According to MACE-MPA-0+D3(BJ) (machine-learned potential), monoclinic LiGaSTe (space group Cc, No. 9) (remark: without LO-TO splitting) has a maximum zone-center phonon frequency (no LO-TO splitting) of 405 cm^-1. At the PBEsol level, rhombohedral SrLa2SnO6 (space group R-3, No. 148) ([11-20] axis strained uniaxially by -3%) (remark: without LO-TO splitting) shows a maximum zone-center phonon frequency (no LO-TO splitting) of 617 cm^-1. At the r2SCAN level, yttrium orthoaluminate perovskite (remark: without LO-TO splitting) shows a maximum zone-center phonon frequency (no LO-TO splitting) of 737 cm^-1. According to PBEsol, tetragonal MnNi2Ga (space group P4/mmm, No. 123) (using the MnIr2Ga cell parameters) (remark: without LO-TO splitting) has a maximum zone-center phonon frequency (no LO-TO splitting) of 195 cm^-1. At the r2SCAN level, FrNiH (space group Cmcm) (on the lattice of FrPdH) (remark: without LO-TO splitting) shows a maximum zone-center phonon frequency (no LO-TO splitting) of 1657 cm^-1. At the optB88-vdW level, PNO2Cl6 (space group C2/m) (remark: without LO-TO splitting) shows a maximum zone-center phonon frequency (no LO-TO splitting) of 2169 cm^-1. At the PBEsol level, tetragonal MgY2Cu (space group P4mm, No. 99) (remark: without LO-TO splitting) shows a maximum zone-center phonon frequency (no LO-TO splitting) of 222 cm^-1. According to r2SCAN+D3(BJ), rhombohedral ordered Mg0.25Cd0.75S (space group R3m, No. 160) (remark: without LO-TO splitting) has a maximum zone-center phonon frequency (no LO-TO splitting) of 375 cm^-1. According to PET-OMAD-S (machine-learned potential), Mg2Si (space group Fm-3m) (+1.5% biaxial strain in the (110) plane) (remark: without LO-TO splitting) has a maximum zone-center phonon frequency (no LO-TO splitting) of 277 cm^-1. In the lab, unstrained Mg2Si (Fm-3m) shows a highest zone-centre phonon of 267 cm⁻¹ (at 300 K). According to optB88-vdW, monoclinic Sr4GeSI2 (space group P2/m, No. 10) (remark: without LO-TO splitting) has a maximum zone-center phonon frequency (no LO-TO splitting) of 191 cm^-1. At the PET-OMat-S (machine-learned potential) level, SrCaNb2B8 (space group Immm) (remark: without LO-TO splitting) shows a maximum zone-center phonon frequency (no LO-TO splitting) of 757 cm^-1. According to r2SCAN, rhombohedral ordered Ga0.25Al0.75As (space group R3m, No. 160) (remark: without LO-TO splitting) has a maximum zone-center phonon frequency (no LO-TO splitting) of 386 cm^-1. According to r2SCAN, Hf2CuPd (space group Fm-3m) (remark: without LO-TO splitting) has a maximum zone-center phonon frequency (no LO-TO splitting) of 138 cm^-1. According to PBEsol, stannite Cu2HgSnSe4 (space group I-42m) (+3% shear strain between [001] and [110]) (remark: without LO-TO splitting) has a maximum zone-center phonon frequency (no LO-TO splitting) of 224 cm^-1. According to MACE-MPA-0 (machine-learned potential), cubic BaAg5 (space group F-43m, No. 216) (remark: without LO-TO splitting) has a maximum zone-center phonon frequency (no LO-TO splitting) of 163 cm^-1. At the PBEsol level, tetragonal TiNbVBi (space group I4/mmm, No. 139) (+1% equibiaxial strain in (100)) (remark: without LO-TO splitting) shows a maximum zone-center phonon frequency (no LO-TO splitting) of 246 cm^-1. According to SevenNet-l3i5 (machine-learned potential), cubic Pd3InC (space group Pm-3m, No. 221) (remark: without LO-TO splitting) has a maximum zone-center phonon frequency (no LO-TO splitting) of 129 cm^-1. According to SevenNet-l3i5 (machine-learned potential), cubic Ni2SnO4 (space group Fd-3m, No. 227) (using the Ni2GeO4 cell parameters) (remark: without LO-TO splitting) has a maximum zone-center phonon frequency (no LO-TO splitting) of 786 cm^-1. At the LDA level, rhombohedral GST124 (space group R3m, No. 160) ([1-100]–[0001] shear strain: +2.25%) (remark: without LO-TO splitting) shows a maximum zone-center phonon frequency (no LO-TO splitting) of 185 cm^-1. Experimentally, GeSb2Te4 (alloy, R-3m) has a highest zone-centre phonon of 172.5 cm⁻¹ (film, Raman scattering at 633 nm). According to PBEsol, SrAs2O6 (space group C2/m) (remark: without LO-TO splitting) has a maximum zone-center phonon frequency (no LO-TO splitting) of 828 cm^-1. At the PBEsol level, trigonal CaMn2As2 (space group P-3m1, No. 164) (+2% equibiaxial strain in (0001)) (remark: not the ground state; without LO-TO splitting) shows a maximum zone-center phonon frequency (no LO-TO splitting) of 285 cm^-1. According to r2SCAN, rhombohedral In2Al5As6Sb (space group R3m, No. 160) (remark: without LO-TO splitting) has a maximum zone-center phonon frequency (no LO-TO splitting) of 378 cm^-1. According to SevenNet-l3i5+D3(BJ) (machine-learned potential), orthorhombic ordered Ga0.2In0.8P0.4As0.6 (space group Imm2, No. 44) (+3% equibiaxial strain in (001)) (remark: without LO-TO splitting) has a maximum zone-center phonon frequency (no LO-TO splitting) of 325 cm^-1. At the r2SCAN level, tetragonal V5Pd (space group P4/mmm, No. 123) (using the Ti5Pd cell parameters) (remark: without LO-TO splitting) shows a maximum zone-center phonon frequency (no LO-TO splitting) of 257 cm^-1.